DFT results

- TiSiC2 (space group P3m1), -1.5% biaxial strain in the (11-20) plane: DFT-PBEsol cell volume per atom 11.4 Å³ per atom
- AlIn$_{2}$Sc$_{2}$N$_{5}$ (space group I4mm, No. 107): DFT-PBE (remark: doubtful: the gap is so narrow that the bands may be inverted) direction-averaged hole mass m$_{h}$ (harmonic mean) 0.639 m_e
- B2 TiRu (space group Pm-3m): rSCAN enthalpy of formation -0.83 eV/atom [measured: formation enthalpy -154 kJ/mol (by calorimetry)]
- YLaO$_{3}$ (space group P3m1, No. 156): GW (G₀W₀@PBE) theoretical minimum direct band gap 6.282 eV
- ErZnPb (space group F-43m), -1.5% biaxial strain in the (001) plane: DFT (LDA) (remark: not the ground state) DOS near E$_{F}$ (about ±0.2 eV) 5.291 states/eV per atom, Fermi-surface average of v$_{F}$ 0.358 10⁵ m/s, spin polarization P close to the Fermi level -96.10 %, maximum spin magnetic moment on a single atom 2.293 μB
- zinc-blende TaC: DFT (LDA) enthalpy of formation -0.04 eV/atom [measured: TaC (Fm-3m): formation enthalpy -144.1 kJ/mol, or -0.7467 eV/atom (298 K)]
- ZnOsAs2 (space group R3m): MACE-MPA-0 (machine-learned potential) (remark: without LO-TO splitting) highest-frequency Γ mode without LO–TO splitting 232 cm^-1
- Zn$_{2}$CuO$_{3}$ (space group P6$_{3}$mc, No. 186): MACE-MPA-0 (machine-learned potential) enthalpy of formation -1.21 eV/atom
- In$_{4}$Te$_{2}$SeS (space group Cm, No. 8), -0.75% biaxial strain in the (100) plane: DFT-PBE lattice parameter a 11.88 Å, cell length b 6.924 Å, lattice constant c 8.289 Å, mass per unit volume 5.555 g/cm³, average nearest-neighbor distance 2.810 Å, d$_{min}$(Se–first shell) 2.659 Å
- AlBN$_{2}$ (space group Amm2, No. 38), at 1.5 GPa: DFT (LDA) direction-averaged hole mass m$_{h}$ (harmonic mean) 1.557 m_e
- 2H-CuGaO2 (space group P63/mmc): DFT-PBE (remark: without LO-TO splitting) highest-frequency Γ mode without LO–TO splitting 717 cm^-1 [measured: CuGaO2 (rhombohedral delafossite, R-3m): highest zone-centre phonon 729 cm⁻¹ (Raman spectroscopy)]
- In$_{2}$Ge$_{2}$O$_{7}$ (space group Fd$\bar{3}$m, No. 227), +0.5% biaxial strain in the (110) plane: MACE-MPA-0 (machine-learned potential) cell volume per atom 11.0 Å³ per atom [measured: unstrained In2Ge2O7 (C2/m): volume 12.54 Å³/atom (diffraction)]
- AlTa$_{3}$C$_{2}$ (space group P6$_{3}$/mmc, No. 194): LAK DOS near E$_{F}$ (about ±0.4 eV) 0.166 states/eV per atom
- Nb$_{2}$Hf (space group Fd$\bar{3}$m, No. 227): SevenNet-l3i5 (machine-learned potential) polycrystalline longitudinal sound velocity 3.796 km s⁻¹, shear sound speed (polycrystalline) 0.723 km s⁻¹, θ$_{D}$ from elastic constants 90.87 K
- CuAu-I ordered InGaAs2 (space group P-4m2), +1.5% biaxial strain in the (001) plane: DFT-PBEsol E$_{strained}$ − E$_{unstrained}$ 2.982 meV/atom, mean in-plane stress (negative in compression) 1.258 GPa
- Sn$_{2}$CuPdNi$_{4}$ (space group R$\bar{3}$m, No. 166): PW91 theoretical E$_{g}$ 0.00 eV